First-principles data

Calculations on orthorhombic Sc6Ru5Ge (space group Immm) with SevenNet-0 (machine-learned potential) (remark: without LO-TO splitting) yield a top zone-centre optical mode of 259 cm-1.

With HSE, we obtain for tetragonal TiAu2Cu(1 1 0) (space group P4/mmm) (d_slab = 6.3 Å) a calculated energy gap of 0.0 eV.

With optB88-vdW, we obtain for rhombohedral HgGa4P4Se(11-20) (space group R3m) (d_slab = 7.8 Å) (remark: doubtful: it includes the strain energy of another functional's geometry) a γ_surf of 0.7 J/m2.

With HSE, we obtain for a neutral missing In atom in tetragonal Ca4Au5In (space group P4/mmm) (supercell size: 40 atoms, reference: pure elements) (remark: doubtful: it includes the strain energy of another functional's geometry) an energy of formation of 0.6 eV.

Calculations on a neutral missing Bi atom in a sheet of NiBi2F8 (calculated in a cell of 33 atoms) with r²SCAN+rVV10 yield a net spin magnetization integrated over the cell of 7 Bohr magnetons and a max. atomic spin moment m_s of 1.943 Bohr magnetons.

With HSE06+D3(BJ), we obtain for a Be substitutional on Ga in beta-GaSe (space group P63/mmc) (25% Be substitution) a calculated largest spacing between adjacent energy levels near the Fermi level of 0.531 eV and a calculated gap between the highest occupied and lowest unoccupied levels of 0.000 eV. Experimentally, undoped GaSe (P63/mmc) has a band gap of 2.01 eV (295 K, photoluminescence peak).

With TM, we obtain for neutral Cu in an interstitial position in rhombohedral Mg2VIn3S8 (space group R-3m) (calculated in a cell of 28 atoms) a DOS near E_F (about ±0.4 eV) of 0.159 states/eV per atom, a spin polarisation near the Fermi level of 98.27 %, a net spin magnetization integrated over the cell of 5 Bohr magnetons and a max. atomic spin moment m_s of 2.224 Bohr magnetons.

Calculations on Te substituting for Sb (next to 3 Al and 1 In) in In4Al3P5Sb2 (space group Cm) (1 in 4) with r²SCAN yield a length of lattice vector a of 17.98 angstrom, a unit cell dimension b of 4.228 angstrom, a cell parameter along the c axis of 10.22 angstrom, an average of the 4 shortest interatomic distances from the doping site of 2.784 angstrom and a change in average atomic volume of 0.414 %.

Calculations on a Si substitutional on Al in monoclinic Rb6AlSb3 (space group P21/m) (1 out of 4) with GGA-PBEsol yield a calculated largest spacing between adjacent energy levels near the Fermi level of 0.279 eV and a calculated gap between the highest occupied and lowest unoccupied levels of 0.000 eV.

Calculations on tetragonal CaIn2S4 (space group I422) with HSE yield a D_calc of 3.823 g cm⁻³, an average nearest-neighbor distance of 2.567 angstrom, a length of lattice vector a of 7.323 angstrom, a cell parameter along the c axis of 6.446 angstrom and an average distance from S to its 2 nearest neighbors of 2.473 angstrom. Experimentally, CaIn2S4 (spinel, Fd-3m) has a density of 4.1 g/cm³.

Calculations on a neutral missing Fe atom in orthorhombic UFe2B6 (space group Immm) (calculated in a cell of 27 atoms) with r²SCAN yield a DOS near E_F (about ±0.4 eV) of 0.472 states/eV per atom, a spin polarisation near the Fermi level of 17.53 %, a net spin magnetization integrated over the cell of 11.41 Bohr magnetons and a max. atomic spin moment m_s of 1.848 Bohr magnetons.

Calculations on neutral N in an interstitial position in tetragonal BaLaTi2O6 (space group P4/mmm) (calculated in a cell of 30 atoms) with HISS yield a DOS near E_F (about ±0.4 eV) of 0.166 states/eV per atom.

With optB86b-vdW, we obtain for tetragonal ScCoBN (space group P4/nmm) a DOS near E_F (about ±0.4 eV) of 0.372 states/eV per atom.

With HSE, we obtain for the (110) surface of MgNb2Ir3 (space group P4/mmm) (4.1 Å film) a work function Φ of 4.3 eV.

With LDA, we obtain for orthorhombic In4Al2P3As3 (space group Pmm2) a calculated largest spacing between adjacent energy levels near the Fermi level of 0.456 eV and a calculated gap between the highest occupied and lowest unoccupied levels of 0.456 eV.

With r²SCAN, we obtain for rhombohedral Ba2Pd6AlSb(11-20) (space group R-3m) (d_slab = 10.3 Å) an average nearest-neighbor distance of 2.644 angstrom and a smallest interatomic separation of 2.445 angstrom.

With GGA-PBEsol, we obtain for tetragonal Pt3AuZn4 (space group P4/mmm) a calculated energy gap of 0.0 eV.

Calculations on tetragonal Ta5Pd (space group P4/mmm) with PET-OMAD-S (machine-learned potential) yield a G_VRH of 45.25 GPa, a VRH Young's modulus of 125.8 GPa, an elastic constant C11 of 228.5 GPa, an elastic constant C12 of 185.2 GPa, an elastic constant C13 of 166.2 GPa and an elastic constant C33 of 226.2 GPa.

With DD-r²SCANH, we obtain for fergusonite YNbO4 a calculated largest spacing between adjacent energy levels near the Fermi level of 6.093 eV and a calculated gap between the highest occupied and lowest unoccupied levels of 6.093 eV. Measurements on it find an optical gap of 4.4 eV (luminescence excitation spectrum).

With WC, we obtain for triclinic GaPTe2Se2 (space group P1) (remark: doubtful: it relaxed to a cell whose proportions differ from the given one's by over 8%) an electron effective mass m* of 0.71 m0.

With GGA-PBEsol, we obtain for monoclinic Hf8C2N3 (space group C2/m) a DOS near E_F (about ±0.4 eV) of 0.434 states/eV per atom, a G_VRH of 110.4 GPa, a VRH Young's modulus of 280.4 GPa, a Voigt-Reuss-Hill Poisson ratio ν_VRH of 0.270, a polycrystalline longitudinal sound velocity of 5.122 km/s and an aggregate shear-wave velocity V_S of 2.874 km/s.

Calculations on a thin (101)-oriented layer of Sc5Pd4Al (~10 Å thick ({510} of the parent cubic lattice), outermost Pd replaced by Ni) with r²SCAN yield a DOS near E_F (about ±0.2 eV) of 0.769 states/eV per atom.

Calculations on trigonal HfSn2PtS8 (space group P3m1) with DD-r²SCANH yield a calculated largest spacing between adjacent energy levels near the Fermi level of 1.737 eV and a calculated gap between the highest occupied and lowest unoccupied levels of 1.737 eV.

With SevenNet-0+D3(BJ) (machine-learned potential), we obtain for orthorhombic ordered In0.8Al0.2As0.2Sb0.8 (space group Imm2) a lowest ω_opt(Γ) (< 0 if imaginary) of 29.82 cm-1.